Simulation summary

MoNi2Cu (Pmmn) by r2SCAN => cell volume per atom 11.9 A^3/atom
ordered MnIn0.5Ga0.5AlTe3Se (No. 6) by r2SCAN+rVV10 => cell volume per atom 30.2 A^3/atom
BaLa2Re4O12 (Pm) by HSE06 => cell volume per atom 13.0 A^3/atom
FeVS2 (No. 15) by r2SCAN+rVV10 => cell volume per atom 15.3 A^3/atom
Ti2GeTc3O12 (I41md) by r2SCAN+U => cell volume per atom 10.6 A^3/atom
Cu5O4F (No. 2) by r2SCAN => cell volume per atom 12.4 A^3/atom
Y2Cr2S5 (No. 61) by r2SCAN+rVV10 => cell volume per atom 19.8 A^3/atom
TaVB2C (No. 156) by r2SCAN => cell volume per atom 9.2 A^3/atom
TlRuO4 (No. 88) by r2SCAN => cell volume per atom 17.1 A^3/atom
LiFeSi2O6 (C2) by r2SCAN+U => cell volume per atom 13.5 A^3/atom; vs experiment: LiFeSi2O6 (C2/c): volume = 10.40 Å³/atom (diffraction)
YGe2N3 (No. 182) by r2SCAN => cell volume per atom 14.1 A^3/atom
SbTeS (No. 12) by optB86b-vdW => cell volume per atom 29.1 A^3/atom